Computed values

## Al2PAs in P3m1, at 2 GPa
HSE06@PBE results
computed minimum direct band gap: 2.622 eV

## GaAlSb2 in P-4m2, No. 115, +2% uniaxial strain along [110]
WC results
computed minimum direct band gap: 0.174 eV

## Al2B3N5 in C2
GLLB-SC results
computed minimum direct band gap: 6.105 eV

## SnGeO2 in Cmc2_1, No. 36
PBE results
computed minimum direct band gap: 2.105 eV

## Hf3Si3N8 in Imm2, No. 44, at 8 GPa
HSE06@PBE results
computed minimum direct band gap: 3.452 eV

## chalcopyrite ZnSiAs2 in I-42d
PBE+D3 results
computed minimum direct band gap: 1.085 eV
observed: smallest direct gap = 2.12 eV (chalcopyrite, 300 K, A transition, pseudodirect material)

## ZrTiO4 (zirconium titanate) in P2_1/m, No. 11, at 5 GPa
PBE results
computed minimum direct band gap: 3.036 eV
observed: ZrTiO4 (alloy, Pbcn) at ambient pressure: band gap = 3.65 eV (diffuse reflectance at room temperature)

## Pb2SnTiO6 in P4/mmm, No. 123, at 12 GPa
HSE06 results
computed minimum direct band gap: 2.971 eV

## RbLiBi2O6 in R32, No. 155
revTPSS results
remark: doubtful: the gap is so narrow that the bands may be crossed or inverted
computed minimum direct band gap: 0.068 eV

## Y3GaAl2N6 in P3m1, No. 156, on the lattice of In3GaAl2N6
PBEsol results
computed minimum direct band gap: 2.100 eV

## MgZnSi2O6 in R3, No. 146, at 6 GPa
HSE06@PBE results
computed minimum direct band gap: 7.139 eV

## SnPtS4, isolated sheet, +1% uniaxial strain along a shortest lattice vector
PBEsol results
computed minimum direct band gap: 1.715 eV

## B2Al3As4Sb in Cm
PBE0 results
remark: doubtful: the step to a band edge, which was taken from another method's bands, may not hold here
computed minimum direct band gap: 0.476 eV

## Mg3Zn2O5 in R-3m, No. 166
revPBE results
computed minimum direct band gap: 2.418 eV

## CdHgZnS3 in P3m1, No. 156
PBE results
computed minimum direct band gap: 0.459 eV

## cubic aluminum arsenide, -0.5% biaxial strain in the (001) plane
PBE results
computed minimum direct band gap: 1.790 eV
observed: unstrained AlAs (zincblende, F-43m): smallest direct gap = 2.95 eV (300 K)

## RbKAl2F8 in Cmmm, No. 65
PBEsol results
computed minimum direct band gap: 7.079 eV

## body-centered tetragonal zinc(II) oxide
GW (G₀W₀@PBE) results
computed minimum direct band gap: 1.896 eV
observed: ZnO (hexagonal, P63mc): band gap = 3.35 eV

## NaInS2 in Pna2_1, No. 33
PBE0@PBE results
computed minimum direct band gap: 3.846 eV

## Rb3LiGe4 in Pnma, No. 62
PBEsol results
computed minimum direct band gap: 0.980 eV

## SiSe2 in P-3m1
HSE06 results
computed minimum direct band gap: 1.808 eV

## NaSi (sodium silicide) in C2/c, No. 15, +2.4% biaxial strain in the (001) plane
r2SCAN+rVV10 results
computed minimum direct band gap: 1.563 eV

## GeSiO4 in C2, -1.5% uniaxial strain along [001], other dimensions held
HSE06@PBE results
computed minimum direct band gap: 6.115 eV

## double perovskite strontium magnesium tungstate in I4/m, No. 87
PBE0@PBE results
computed minimum direct band gap: 5.620 eV
observed: optical gap = 3.6 eV (at room temperature, from the onset of optical absorption)